omega-Ti by DFT (PBEsol) -> elastic stiffness c13 59.52 GPa, elastic stiffness c33 263.0 GPa, elastic stiffness c44 56.48 GPa, VRH Poisson's ratio 0.276, longitudinal wave velocity of the polycrystalline aggregate 6.557 km s⁻¹, transverse acoustic velocity vT in polycrystalline form 3.649 km s⁻¹; vs experiment: C13 = 60.8 GPa (300 K, measured polycrystal stiffness), C33 = 228.4 GPa (300 K, measured polycrystal stiffness), C44 = 70.5 GPa (300 K, measured polycrystal stiffness); Ti (P63/mmc): longitudinal speed of sound = 6100 m/s, or 6.1 km/s (298 K), transverse speed of sound = 3182 m/s (293 K); Ti (alpha, hcp, P63/mmc): Poisson's ratio = 0.33 (commercially pure)
hexagonal HfN (space group P63/mmc) by DFT (PBEsol) -> volume per atom 11.5 Å^3/atom; vs experiment: HfN (Fm-3m): volume = 11.53 Å³/atom (diffraction)
monoclinic NaLiMnS2 (space group Cm) by mBEEF -> max. atomic spin moment ms 4.356 μ_B
Ta4Ge3P (space group R-3m) by DFT (LDA) (remark: doubtful: it includes the strain energy of another functional's geometry) -> E_f -0.13 eV per atom
monoclinic Ag2CO3 by DFT (r2SCAN) (remark: doubtful) -> directional harmonic mean hole mass ⟨1/mh*⟩⁻¹ 1.140 m₀
monoclinic Ba5N2SeS (space group Cm) by DFT (PBEsol) (remark: doubtful: two programs disagree under PBEsol) -> directional harmonic mean hole mass ⟨1/mh*⟩⁻¹ 2.988 m₀
orthorhombic MnTa3B4 (space group Pmm2) by DFT (PBEsol) -> magnetic moment per atom 0.23 μB/atom
Pb5STe2Se2 (space group Imm2), +1.5% uniaxial strain along [010] by hybrid DFT (HSE06) -> largest Pb–ligand distance in the first coordination shell 3.229 Å
tetragonal SrAu4Sb4 (space group I4/m) by HSEsol -> volume per atom 26.9 Å^3/atom
Zr3Ni4Ge4 (space group Immm) by SOGGA (remark: doubtful: it includes the strain energy of another functional's geometry) -> E_f -0.84 eV per atom
triclinic CaGe2O5 by evGW0@r2SCAN -> calculated smallest valence-to-conduction band gap at the same k-point 5.468 eV
tetragonal Ta2MnNi (space group P4/mmm) by PBEsol+SOC -> electronic DOS in a window of about ±0.2 eV centered on the Fermi energy 0.949 states/eV per atom
orthorhombic V6MnCo (space group Cmmm), +1.5% biaxial strain parallel to (010) by DFT (r2SCAN) -> a-axis lattice constant 5.893 Å, b-axis lattice constant 17.25 Å, unit-cell parameter c 5.893 Å, density 6.977 g cm⁻³, average nearest-neighbor distance ⟨dNN⟩ 2.520 Å, d_min(Co–first shell) 2.537 Å
Fe2CoAlC (space group P4/mmm), at 1.5 GPa by DFT (PBEsol) -> a-axis lattice constant 3.692 Å, unit-cell parameter c 3.688 Å, density 6.924 g cm⁻³, average nearest-neighbor distance ⟨dNN⟩ 1.998 Å, d_min(Al–first shell) 2.609 Å, largest Al–ligand distance in the first coordination shell 2.611 Å
In6Ag2Ga (space group P-3m1) by PET-MAD-S 1.6 (machine-learned potential) -> volume per atom 23.7 Å^3/atom
cubic La6InSe8 (space group Fm-3m) by DFT (PBEsol) -> frequency of the lowest Γ-point optical mode (negative values denote imaginary frequencies) 48.98 1/cm